According to HSE06 hybrid DFT, GaNaGeO$_4$ (space group I$\bar{4}$, No. 82) has a computed energy gap of 5.22 eV.

According to MACE-MPA-0 (machine-learned potential), InLuY$_2$Mg$_2$ (space group P$\bar{3}$m1, No. 164) has an elastic stiffness constant C$_{44}$ of 24.21 GPa, a maximum zone-centre vibrational frequency of the computational cell of 214.7 cm^-1, an energy of mixing ΔE$_{mix}$ (reference states: Mg$_2$Y$_3$In and Mg$_2$Lu$_3$In, both in space group P$\bar{3}$m1) of -1.769 meV per atom, a VRH Poisson's ratio of 0.270, a polycrystalline longitudinal elastic wave velocity v$_l$ of 4.027 km/s and a transverse wave speed c$_T$ in a polycrystalline solid of 2.262 km/s.

At the PET-OMAD-S (machine-learned potential) level, CdAs$_2$ (cadmium diarsenide) (space group I4$_1$22, No. 98) (+1.6% [001] uniaxial strain) (remark: without LO-TO splitting) shows a highest Γ-point phonon frequency of 245 cm^-1.

According to DFT (PBEsol), γ′-Co$_3$Ti (+2.4% biaxial (110) strain at constant perpendicular cell length) has a near-Fermi-level density of states (DOS, window half-width ≈ 0.2 eV) of 1.181 states/eV per atom, a ⟨v$_F$⟩ of 2.320 10⁵ m/s, a spin polarization around the Fermi energy of -70.63 %, a highest spin magnetic moment among all atomic sites of 1.105 μ_B, an energy difference ΔE with respect to the unstrained lattice of 17.22 meV per atom and an average in-plane stress (σ$_{xx}$ + σ$_{yy}$)/2 (tensile > 0) of 10.33 GPa.

According to LAK, Pt$_2$Ir$_2$Ca$_4$C$_3$N (space group Fmmm, No. 69) has a near-Fermi-level density of states (DOS, window half-width ≈ 0.4 eV) of 0.356 states/eV per atom.

According to PET-OMAD-S (machine-learned potential), CsI$_2$ (space group C2/m, No. 12) (+1% equibiaxial strain in (100)) has a V/N of 52.0 Å3/atom.

At the PET-MAD-S 1.6+D3(BJ) (machine-learned potential) level, ordered Ga$_{0.875}$Al$_{0.125}$As$_{0.875}$Sb$_{0.125}$ (space group R3m, No. 160) shows a bulk modulus B of 64 GPa.

According to DD-RSH-CAM+SOC, Ca$_6$SeTe$_5$ (space group C2/m, No. 12) has a computed energy gap of 2.50 eV.

According to DFT (PBEsol), ZnZrHfN (space group C2/m, No. 12) has a polycrystalline longitudinal elastic wave velocity v$_l$ of 5.082 km/s, a transverse wave speed c$_T$ in a polycrystalline solid of 2.812 km/s and a Debye temperature (elastic) of 375.3 K.

At the HSE06 hybrid DFT level, Ga$_5$InPSb$_5$ (space group Pmm2, No. 25) shows a computed energy gap of 0.57 eV.

At the r²SCAN50 level, AlLuMgO$_4$ (space group Imma, No. 74) (+2% [010] uniaxial strain) shows a computed E$_g$^dir of 8.311 eV.

At the TASK level, W4S3Se5 (space group P3m1) (+2.4% biaxial strain in the (0001) plane, other dimensions held) (remark: doubtful: the gap is so narrow that the bands may be crossed or inverted) shows a computed energy gap of 0.14 eV.

At the HSE06 hybrid DFT level, Sr2Ca2Cd2P2BiSb (space group Cm) (on the lattice of Sr2Ca2Mg2P2BiSb) shows an average nearest-neighbor distance of 2.833 angstrom and an avg. NN distance at the Cd site (4 neighbors) of 2.814 angstrom.

According to DFT (PBEsol), Bi$_2$S$_3$ (bismuth sulfide) (space group P2$_1$/m, No. 11) has a V/N of 28.2 Å3/atom. Measurements on Bi2S3 (Pnma) find a volume of 25.36 Å³/atom (diffraction).

According to DFT-LDA, Sc2ZrGaC (space group P4/mmm) (on the lattice of Sc2TiGaC) has a near-Fermi-level density of states (DOS, window half-width ≈ 0.2 eV) of 0.388 states/eV per atom.

According to optB88-vdW, Hf$_2$S (dihafnium sulfide) (space group P$\bar{3}$m1, No. 164) has a near-Fermi-level density of states (DOS, window half-width ≈ 0.4 eV) of 0.317 states/eV per atom.